First-principles data

tetragonal ordered Si2.5Ge0.5C2 [I-4m2], +1.5% uniaxial strain along [001] by MACE-MPA-0 (machine-learned potential) => average volume per atom 12.2 Å³ per atom
tetragonal LuSiGeNbO8 [I-4m2], at 8 GPa by r2SCAN meta-GGA => average volume per atom 10.9 Å³ per atom
tetragonal NiPt2Ti3Ge3 [I-4m2], +2.4% biaxial strain in the (001) plane by r2SCAN meta-GGA => average volume per atom 17.1 Å³ per atom
monoclinic AlGaInSb3 [Cc] by DFT (PBEsol) => average volume per atom 30.7 Å³ per atom
CaCu5-type Co5La [P6/mmm], -2% biaxial strain in the (0001) plane by DFT (PBEsol) => average volume per atom 13.5 Å³ per atom [experiment: unstrained Co5La (P6/mmm): volume = 14.96 Å³/atom (diffraction)]
hexagonal lutetium manganite [P63cm] by PBE+U => average volume per atom 12.2 Å³ per atom [experiment: volume = 11.98 Å³/atom (diffraction)]
wurtzite indium arsenide [P63mc] by r2SCAN meta-GGA => average volume per atom 28.5 Å³ per atom [experiment: InAs (F-43m): volume = 27.79 Å³/atom (diffraction)]
tetragonal TiPbO2S [P4/mmm] by DFT (PBE) => average volume per atom 15.7 Å³ per atom
hcp iridium [P63/mmc], +3% biaxial strain in the (11-20) plane by GFN1-xTB (tight binding) (remark: doubtful) => average volume per atom 15.8 Å³ per atom [experiment: unstrained Ir (Fm-3m): volume = 14.15 Å³/atom (diffraction)]
Ce3ZrO8 [C2/m], -1.5% biaxial strain in the (100) plane by PET-OMat-S (machine-learned potential) => average volume per atom 12.8 Å³ per atom
trigonal MnAg2SiO4 [P-3m1], +1.5% biaxial strain in the (0001) plane by PBE+D3(BJ) => average volume per atom 13.1 Å³ per atom
tetragonal Ag2K2SeTe [P4mm], +0.8% uniaxial strain along [001] by DFT (PBEsol) => average volume per atom 27.3 Å³ per atom
trigonal ordered AlP0.5As0.5 [P3m1], +1.2% biaxial strain in the (0001) plane by PET-MAD-S 1.6 (machine-learned potential) => average volume per atom 22.2 Å³ per atom
hexagonal ordered Pt2Ge0.5Si0.5 [P-6] by DFT (PBEsol) => average volume per atom 14.8 Å³ per atom
trigonal WTiCrN3 [P-3m1] by PET-OMat-S (machine-learned potential) => average volume per atom 9.5 Å³ per atom
hexagonal Hf5Ta [P-62m] by DFT (PBE) => average volume per atom 21.9 Å³ per atom
monoclinic ordered Si0.5Ge0.5 [Pm], -1% biaxial strain in the (001) plane by Tersoff (force field) => average volume per atom 20.9 Å³ per atom
LaBi2ScO6 [R3] by DFT (PBE) => average volume per atom 16.0 Å³ per atom
La4Y2O9 [C2/m], -0.75% biaxial strain in the (100) plane by MACE-MPA-0+D3(BJ) (machine-learned potential) => average volume per atom 15.2 Å³ per atom
Nb4Pd3P8 [P-4m2], at 3 GPa by SevenNet-0 (machine-learned potential) => average volume per atom 15.3 Å³ per atom
Bi2RuFeO6 [R3], -1.6% uniaxial strain along [0001] by DFT (PBEsol) (remark: doubtful) => average volume per atom 12.0 Å³ per atom
monoclinic Ti2ZrHfO8 [Pm], +0.75% uniaxial strain along [010] by DFT (PBEsol) => average volume per atom 18.5 Å³ per atom
trigonal ordered W0.5Mo0.5N [P3m1], +0.75% biaxial strain in the (0001) plane by DFT-LDA => average volume per atom 9.9 Å³ per atom
TaWSi2 [R-3m] by PET-OMAD-S (machine-learned potential) (remark: doubtful: it relaxed to a cell whose proportions differ from the given one's by over 8%) => average volume per atom 15.9 Å³ per atom
baddeleyite titanium dioxide by DFT (PBE) => average volume per atom 10.0 Å³ per atom [experiment: volume = 8.68 Å³/atom (diffraction)]
trigonal ordered SnS0.5Se1.5 [P-3m1] by PBE+D3(BJ) => average volume per atom 24.7 Å³ per atom
trigonal GeSi3C3Sn [P3m1] by PBE+D3(BJ) => average volume per atom 13.9 Å³ per atom
monoclinic FeMnB8 [P2/m], -1% uniaxial strain along [001] by PET-OMat-S (machine-learned potential) => average volume per atom 7.2 Å³ per atom
hexagonal Co6ScGe6 [P6/mmm] by DFT (PBEsol) => average volume per atom 12.9 Å³ per atom
orthorhombic NiPdGeSi [Pmm2], at 1.5 GPa by PET-OMat-S (machine-learned potential) => average volume per atom 13.7 Å³ per atom
GeSiC2 [P3m1] by DFT (PBEsol) => average volume per atom 11.1 Å³ per atom
tetragonal Hg5S2Se2Te [I-4m2], Imm2 order with 57% unlike pairs by Stillinger-Weber (force field) => average volume per atom 27.9 Å³ per atom